DFT results

## BSeF (space group P3m1)
r2SCAN+rVV10 results
remark: doubtful
conduction-band effective mass: 0.38 m₀

## MgZn3Se2Te2 (space group P3m1), -3.6% (0001) biaxial strain, out-of-plane dimension fixed
HSE06 hybrid DFT results
calculated energy band gap: 1.71 eV

## CdZn2Te3 (space group C222_1)
PBEsol+D3(BJ) results
calculated lowest direct bandgap: 0.875 eV

## LiAlSnPbO6 (space group R3)
AM05 results
incompressibility: 104 GPa

## GeSi3 (space group P3m1), +2.4% biaxial strain in the (0001) plane
ωB97X results
calculated energy band gap: 5.14 eV

## BaSbO3 (space group R-3), under biaxial strain of -2.25% in the (11-20) plane
HSE06 hybrid DFT results
remark: doubtful: two programs disagree under PBEsol
calculated energy band gap: 1.68 eV
observed: unstrained BaSbO3 (breathing-distorted cubic perovskite, Fm-3m): smallest direct gap 2.54 eV (powder, 300 K, diffuse reflectance spectroscopy)

## FeB2 (space group P6/mmm)
optB88-vdW results
DOS near EF (about ±0.2 eV): 0.959 states/eV per atom
average vF: 2.353 10⁵ m/s
DOS spin polarization near EF: -61.70 %
maximum site-projected spin moment: 0.779 Bohr magnetons

## ZrPtPb (space group F-43m), on the lattice of ZrPtSn
r2SCAN meta-GGA results
mean nearest-neighbour distance: 2.762 Å
Pb-site bond length averaged over the 4 nearest neighbours: 2.762 Å

## RhCu2In (space group P4/mmm)
MACE-MPA-0 (machine-learned potential) results
cell volume per atom: 14.7 Å3/atom

## Lu3NbO7 (space group Cmcm)
HSE06 hybrid DFT results
calculated lowest direct bandgap: 4.452 eV
hole effective mass (harmonic mean over directions): 2.065 m₀
arithmetic mean of the Voigt and Reuss shear moduli: 76.92 GPa
VRH-averaged elastic modulus E: 198.2 GPa
Poisson's ratio νH in the Hill approximation: 0.288
longitudinal sound speed in the polycrystalline material: 5.427 km s⁻¹
observed: Lu3NbO7 (alloy, Fm-3m): band gap 3.8 eV (absorption edge in optical transmission)

## NiAgAl4 (space group P4/mmm)
r2SCAN+rVV10 results
calculated energy band gap: 0.00 eV

## TiTeSe4 (space group C2/m)
r2SCAN+D3(BJ) results
lowest zone-centre optic mode frequency (negative when imaginary): 45.83 cm^-1

## Sr2CaSe3 (space group P-3m1)
HLE17 results
conduction-band effective mass: 0.48 m₀

## TiRhCu (space group C2/c), +4.5% (010) biaxial strain, out-of-plane dimension fixed
HSE06 hybrid DFT results
lowest zone-centre optic mode frequency (negative when imaginary): 38.87 cm^-1

## In2O3 (space group Pbcn)
PBE0 results
calculated lowest direct bandgap: 3.200 eV
observed: In2O3 (Ia-3): optical gap 3.75 eV (direct, undoped)

## Hg3CdS2Se2 (space group Cmm2)
TASK results
conduction-band effective mass: 0.05 m₀

## NaO2Cl (space group C2/c)
DD-RSH-CAM results
calculated lowest direct bandgap: 7.270 eV

## MoNiAl2 (space group Fm-3m)
r2SCAN meta-GGA results
DOS near EF (about ±0.2 eV): 0.803 states/eV per atom
average vF: 4.229 10⁵ m/s
intraband plasma frequency ωp (isotropic average): 5.798 eV
(ρλ)_avg over directions: 7.076 10⁻¹⁶ Ω m²

## Sb4O2S2TeSe (space group Cm), uniaxially strained by +2% along [010], zero transverse strain
r2SCAN+D3(BJ) results
elastic strain energy: 3.076 meV/atom
applied uniaxial stress (σ > 0 for tension): 2.045 GPa

## Sc3In4Si2 (space group P-62m)
DFT (PBEsol) results
DOS near EF (about ±0.2 eV): 0.529 states/eV per atom
arithmetic mean of the Voigt and Reuss shear moduli: 26.54 GPa
VRH-averaged elastic modulus E: 71.48 GPa
elastic constant C11: 116.4 GPa
elastic constant C12: 75.80 GPa
elastic constant C13: 52.33 GPa

## SrAu2AgZn2 (space group C2/m)
PET-OMat-S (machine-learned potential) results
cell volume per atom: 21.3 Å3/atom

## Hf4N3 (space group I4/mmm), fixed Nb4N3 cell
DFT (PBEsol) results
phonon resistivity ρph perpendicular to c at room temperature: 27.18 μΩ-cm
phonon resistivity ρph parallel to c at room temperature: 24.18 μΩ-cm
electron-phonon mass enhancement parameter λ: 0.571
electron MFP at room temperature: 5.624 nm

## Sc2ZrTiCu8 (space group I4/mmm)
r2SCAN meta-GGA results
ρ_calc: 7.023 g/cm3
mean nearest-neighbour distance: 2.624 Å
lattice parameter along the a axis: 4.585 Å
lattice constant c: 16.59 Å
Cu-site bond length averaged over the 10 nearest neighbours: 2.688 Å

## β-YAl3
DFT-LDA results
DOS near EF (about ±0.4 eV): 0.335 states/eV per atom

## MgZnO2 (space group I4_1/amd), under biaxial strain of -1.5% in the (001) plane
HSE06 hybrid DFT results
calculated lowest direct bandgap: 4.860 eV
observed: MgZnO2 (alloy, P63mc): band gap 4.5 eV (film)

## NaMgSb (space group P4/nmm)
r2SCAN meta-GGA results
calculated lowest direct bandgap: 1.629 eV

## AgSO4 (space group P-1), under biaxial strain of -1.5% in the (010) plane
HSE06 hybrid DFT results
remark: doubtful
calculated energy band gap: 1.16 eV

## SrZnSO5 (space group C2/c)
r2SCAN+D3(BJ)-ATM results
calculated lowest direct bandgap: 2.252 eV

## FrNaCuPo2 (space group I-4m2)
PET-MAD-S 1.6 (machine-learned potential) results
remark: doubtful: it relaxed to a cell whose proportions differ from the given one's by over 8%
formation enthalpy: -0.47 eV per atom

## In4NAs3 (space group P3m1), at 1.5 GPa
MACE-MPA-0 (machine-learned potential) results
cell volume per atom: 25.3 Å3/atom

## double perovskite Ba2ScTaO6 (space group Fm-3m)
G0W0+BSE results
binding energy of the first direct exciton: 0.479 eV
real part of the complex refractive index at 589 nm with excitonic effects: 2.196

## Cs2SrMg2S4 (space group C2/m), +1.6% biaxial strain in the (001) plane, other dimensions held
HSE06 hybrid DFT results
mean nearest-neighbour distance: 2.753 Å
shortest S nearest-neighbour distance: 2.395 Å
longest S–X distance (X = first-shell neighbor): 2.526 Å